Ca2CdTeO6 (P21/c): theory against experiment

Band gap. Calculations give 3.77 eV with HSE06, 4.22 eV with GLLB-SC, 3.73 eV with r2SCANh, 2.82 eV with r2SCAN+rVV10 and 2.79 eV with r2SCAN. In the lab it is 3.9 eV (powder, diffuse reflectance).